Calculated properties

DFT-r2SCAN gives MnN (P63/mmc) a calculated band gap of 0.00 eV.

DFT-r2SCAN predicts that Pb$_3$HgGd$_2$ (No. 65) has a plasma frequency of 4.10 eV, a rms Fermi velocity of 6.05 ×10⁵ m/s, a resistivity times mean free path of 19.1 ×10⁻¹⁶ Ω m², a lowest plasma frequency of 3.64 eV, a highest plasma frequency of 4.42 eV and a resistivity times mean free path along best axis of 15.3 ×10⁻¹⁶ Ω m².

DFT-r2SCAN gives AlZn$_4$Ag$_7$ (No. 12) an electrons per atom (filled shells, Ag 4d) of 9.8, a band centre from the Fermi level (filled shells, Ag 4d) of -5.35 eV, an electrons per atom (filled shells, Zn 3d) of 10, a band centre from the Fermi level (filled shells, Zn 3d) of -7.82 eV, an electrons per atom (filled shells, Al 3p) of 3.0 and a band centre from the Fermi level (filled shells, Al 3p) of -3.64 eV.

DFT-r2SCAN predicts that CoUGe (No. 194) has a states at Fermi level with spin-orbit coupling of 0.55 per eV per atom.

r2SCAN+rVV10 predicts that BaCoZnP (P4/nmm) has an electrons per atom (filled shells, P 3p) of 4.1 and a band centre from the Fermi level (filled shells, P 3p) of -4.26 eV.

DFT-r2SCAN gives BaCuIO6 (P312) an energy above hull of 0.0 meV/atom, a cohesive energy of 3.87 eV/atom, a density of 5.27 g/cm³ and a formation energy with spin-orbit coupling of -1.167 eV/atom.

DFT-HSE06 predicts that RuRb$_4$O$_4$ (No. 12) has a calculated least direct gap of 2.12 eV.

DFT-r2SCAN gives ThBaN$_2$ (No. 194) a calculated least direct gap with spin-orbit coupling of 0.68 eV.

DFT-r2SCAN predicts that Mo$_2$Hg$_2$O$_7$ (No. 13) has a mean electron mass of 2.40 m_e.

r2SCAN+rVV10 predicts that Tl2TiS4 (Pbca) has a distance to the next valence band of 0.00 eV.

DFT-r2SCAN predicts that GaZn$_2$Hf (No. 123) has a wavelength (dip in reflectance) of 660 nm and a reflectance (dip in reflectance) of 42 %.

DFT-r2SCAN gives Mn2VGa (P4/mmm) a volume of 13.9 Å³/atom. In the lab, Mn2VGa (Fm-3m) shows a volume of 14.15 Å³/atom (diffraction).

DFT-r2SCAN predicts that Ni$_5$Fe$_2$V (No. 42) has a field gradient Vzz (V) of -2.02 ×10²¹ V/m², a field gradient's asymmetry (V) of 0.93, a quadrupole coupling size (V) of 2.54 MHz, a highest NQR line (V) of 0.493 MHz, a field gradient Vzz (Fe) of 2.59 ×10²¹ V/m² and a field gradient's asymmetry (Fe) of 0.83.

DFT-r2SCAN gives Mg$_3$B$_7$O$_{13}$S (No. 120) a mean Bader basin volume (Mg) of 5.3 Å³, a mean Bader basin volume (B) of 1.2 Å³, a mean Bader basin volume (O) of 12.4 Å³ and a mean Bader basin volume (S) of 33.4 Å³.

DFT-r2SCAN predicts that CuSrGe$_3$ (No. 107) has an energy of formation of -0.34 eV/atom.

r2SCAN shifted to the HSE06 gap gives LiGeTaO$_5$ (No. 14) an onset of direct absorption at 1 per μm of 6.02 eV, a calculated onset above band gap of 0.46 eV, an onset of direct absorption at 10 per μm of 6.22 eV, a direct absorption at 589 nm of 0.00 per μm and an efficiency of an ideal solar cell 0.5 μm thick by direct absorption of 0.0 %.

DFT-HSE06 gives Zn$_3$Li$_4$RbF$_{12}$ (No. 204) a calculated gap of one spin of 7.79 eV.

DFT-r2SCAN predicts that AlAu$_2$Zr$_3$ (No. 123) has a shear modulus of 44.5 GPa, a Young's modulus of 120 GPa, a Poisson ratio of 0.34, a density of 9.94 g/cm³, a hydrostatic bulk modulus of 126 GPa and a universal anisotropy index of 1.9.

r2SCAN+rVV10 shifted to the HSE06 gap gives Cs3RbAg2Sb2 (Pm) a refractive index at 589 nm (at 33° from a) of 2.73, a refractive index at 589 nm (along b) of 3.44 and a refractive index at 589 nm (at 50° from c) of 3.58.

DFT-r2SCAN predicts that ULi$_3$S$_4$ (No. 139) has an elastic constant (C11) of 141 GPa, an elastic constant (C12) of 27.4 GPa, an elastic constant (C13) of 22.1 GPa, an elastic constant (C33) of 75.5 GPa, an elastic constant (C44) of 29.8 GPa and an elastic constant (C66) of 29.2 GPa.

r2SCAN+U gives NiTcF6 (R-3) a net moment of 0.12 μB/atom.

DFT-r2SCAN gives ZnIr$_4$Nb$_5$ (No. 123) a states at Fermi level with spin-orbit coupling of 0.78 per eV per atom and a cohesive energy with spin-orbit coupling of 6.36 eV/atom.

r2SCAN+rVV10 predicts that ScTlGeCl$_6$ (No. 149) has an electrons per atom (filled shells, Tl 6s) of 2.0, a band centre from the valence band top (filled shells, Tl 6s) of -3.21 eV, an electrons per atom (filled shells, Tl 6p) of 0.7, an electrons per atom (filled shells, Sc 3d) of 1.5, an electrons per atom (filled shells, Ge 4s) of 2.0 and a band centre from the valence band top (filled shells, Ge 4s) of -5.50 eV.

DFT-r2SCAN predicts that Au$_6$Pd$_2$Zr (No. 12) has an interband ε2 (3 eV) of 16 and an interband ε2 (5 eV) of 6.4.

DFT-r2SCAN gives AuMnY$_2$C (No. 123) a states at the Fermi level per eV per atom of its element (Y 4d) of 0.45, a states at the Fermi level per eV per atom of its element (Mn 3d) of 0.18, a states at the Fermi level per eV per atom of its element (Au 5d) of 0.064 and a states at the Fermi level per eV per atom of its element (C 2p) of 0.071.

r2SCAN+rVV10 gives AmNa$_3$Cl$_6$ (No. 146) an electrons per atom (filled shells, Am 6d) of 1.8, an electrons per atom (filled shells, Am 5f) of 6.2, a band centre from the valence band top (filled shells, Am 5f) of -0.61 eV, an electrons per atom (filled shells, Cl 3p) of 5.5 and a band centre from the valence band top (filled shells, Cl 3p) of -2.45 eV.

DFT-r2SCAN predicts that AlRh$_2$Sc$_6$ (No. 71) has a shear modulus of 34.2 GPa, a Young's modulus of 90.2 GPa, a Poisson ratio of 0.32, a density of 4.48 g/cm³, a hydrostatic bulk modulus of 83.2 GPa and a universal anisotropy index of 0.06.

DFT-r2SCAN gives PuSrK$_2$F$_8$ (No. 119) a calculated band gap of 1.64 eV.

DFT-r2SCAN predicts that Zr$_6$HfMg (No. 123) has a states at the Fermi level per eV per atom of its element (Hf 5d) of 0.87 and a states at the Fermi level per eV per atom of its element (Zr 4d) of 1.24.

DFT-r2SCAN gives TaFe2 (P63/mmc) a colour CIELAB (L*) of 82, a colour CIELAB (a*) of -3, a colour CIELAB (b*) of 2 and a colour CIELAB (C*) of 3.

DFT-r2SCAN predicts that IrCrPdO$_6$ (No. 163) has a log moment slope with log volume of 1.74 and a hydrostatic bulk modulus of 185 GPa.

DFT-HSE06 gives CaBaS$_2$ (No. 129) a calculated least direct gap of 3.04 eV and a calculated band gap with spin-orbit coupling of 3.00 eV.